DFT results

Crystal, Symmetry, System, experiment, Theory, Conduction-band effective mass [m₀]
cubic aluminum gallium nitride (AlGa3N4), "P-43m, cubic", -, -, vdW-DF, 0.19
zinc-blende cadmium selenide, -, -, "CdSe (F-43m): electron mass = 0.119 m_e (film, doped, 10.5 nm, 4.2 K, cyclotron resonance)", GGA-PBE, 0.06
cubic boron arsenide, -, at 3 GPa, -, r²SCAN, 0.28
Pb2SnSSe2, I4mm, -, -, r²SCAN, 0.32
trigonal magnesium lithium oxide (MgLi2O2), "P-3m1, trigonal", -, -, LDA, 0.54
ScGaN2, R-3m, on the lattice of ScInN2, -, r²SCAN+rVV10, 0.57
CdZn2Se2Te, P3m1, -, -, mBJ, 0.18
rhombohedral indium gallium nitride (InGaN2), "R-3m, rhombohedral", on the lattice of ScGaN2, -, r²SCAN, 0.27
defect chalcopyrite cadmium indium selenide, -, -, CdIn2Se4 (phase not stated): electron mass = 0.15 m_e, PBEsol+D3, 0.10
tetragonal cadmium zinc selenide (CdZnSe2), "P-4m2, tetragonal", -, -, r²SCAN+SOC, 0.11
zinc-blende beryllium sulfide, -, at 6 GPa, -, WC, 0.35
tetragonal Al2 As2 In1 P1, "I-4m2, tetragonal", +1.5% biaxial strain in the (001) plane, -, GGA-PBEsol, 0.10